First-principles data

With DFT-PBEsol, we obtain for zinc-blende SiC (+3% biaxial (110) strain at constant perpendicular cell length) an energy relative to the unstrained cell of 31.82 meV/atom and a mean in-plane stress, positive in tension of 15.51 GPa.
Experimentally, unstrained Fe0.5Ni0.5 (alloy, Fm-3m) has a saturation moment per atom of 1.65 μB (magnetisation). With LAK, we obtain for FeNi in P4/mmm (on the lattice of FePt) a net magnetic moment of 1.94 μB per atom.
Calculations on the Ca-Sn-Bi compound CaSnBi₂ in P4/mmm with DFT-r2SCAN yield a volume of 29.6 Å³ per atom.
Calculations on LaScBr₄Cl₂ in Pm ([001] axis strained by +1.5%, remaining dimensions unchanged) with PW91 yield a mean electron effective mass of 1.89 electron masses.
With PW91, we obtain for the W-Ru compound WRu in P4/mmm (remark: without LO-TO splitting) a highest zone-center phonon frequency of 199 cm⁻¹.
As measured, As (gray, rhombohedral, R-3m) has a density of 5720 kg/m³ (293 K). Calculations on simple cubic As with DFT-r2SCAN yield a density of 6.277 g/cm³, a mean distance to the nearest neighbour of 2.706 Å, a lattice constant a of 2.706 Å and a mean distance from the As site to its 6 nearest neighbours of 2.706 Å.
Calculations on HfNb3O8 in C222 with DFT-r2SCAN yield a density of states within about 0.4 eV of the Fermi level of 0.425 states/eV per atom.
With DFT (LDA), we obtain for Ge₂Sb₂S₅ in Cm a volume of 21.9 Å³ per atom.
Calculations on calcium lanthanum indium oxide (CaLaInO₄) in I4mm with MACE-MPA-0 (machine-learned potential) yield a formation energy of -2.62 eV per atom.
Calculations on ordered WSe₁.₅Te₀.₅ in P3̄m1 (ordering with P3̄m1 symmetry, 5% of pairs unlike) with PET-OMat-S+D3(BJ) (machine-learned potential) yield a volume of 21.1 Å³ per atom.
With DFT-PBE, we obtain for InB₅P₆ in Cm a volume of 13.8 Å³ per atom.
Calculations on W₂MoGeSi₅ in Cm with DFT-r2SCAN yield a density of states within about 0.2 eV of the Fermi level of 0.075 states/eV per atom.